Simulation summary

Formula; Space group; System; measured; Functional; Remark; Calculated bandgap [eV]
GaPt4Mg3; P4/mmm; -; -; optB88-vdW+SOC; -; 0.00
SiNH6F; R3m; -; -; PBEsol+D3; -; 4.74
Pd2CaSrO6; Amm2; -1.6% uniaxial strain along [010]; -; LAK; -; 1.06
Sn5Se6; R-3m; on the lattice of Sn5Te6; -; vdW-DF-cx; -; 0.00
TiCaGeO5; C2/c; -; -; MS2; -; 3.25
TaSe2; R-3m; -; TaSe2 (2H, P63/mmc): band gap = 0 eV (a metal, no gap); r2SCAN+D3(BJ); -; 0.00
Pt4Hf2Mg2SbAs3; C2; -1.6% biaxial strain in the (001) plane; -; DFT (LDA); -; 0.00
AlNi2Mg2; Immm; +2.25% shear strain between [001] and [100]; -; DFT (LDA); -; 0.00
ZnSr2BaTe4; P2/m; -; -; hybrid DFT (HSE06); -; 1.22
Nb2WVO8; Cmmm; -; -; hybrid DFT (HSE06); not the ground state; 0.00
C16H11N3; P-1; at 4 GPa; -; PBE0; -; 2.89
Zn2Mg4S3Te3; P3m1; on the lattice of Cd4Zn2S3Te3; -; AM05; -; 1.43
C18H16N4O2; P-1; -; -; HSE06+D3(BJ); -; 2.38
Au2CaGeS2Se2; C2; -; -; r2SCAN+D3(BJ); -; 1.29
GaAsO4; P2_1/c; -; -; PBEsol0; -; 3.73
Ga5AgRu4; P4/mmm; -; -; DFT (r2SCAN); -; 0.00
SnCs2Cl3Br; I4mm; -; -; EV93; -; 1.84
Al2TeSe; P-3m1; -; -; HSE12s; -; 1.54
SnBr2; P-3m1; -; SnBr2 (Pnma): band gap = 3.5 eV (single crystal, 300 K, optical absorption); vdW-DF-C09; -; 1.85
V6Ti2C4AsP3; Cm; -; -; DFT (r2SCAN); -; 0.00
C5H8S3; C2/c; -; -; DD-r2SCANH; -; 4.91
HfBaSb2O8; C2/m; -; -; hybrid DFT (HSE06); -; 4.35
K2GeBr6; I4/m; -; -; TPSSh; -; 1.84
Cu3BS4; I-42m; -; -; hybrid DFT (HSE06); -; 0.00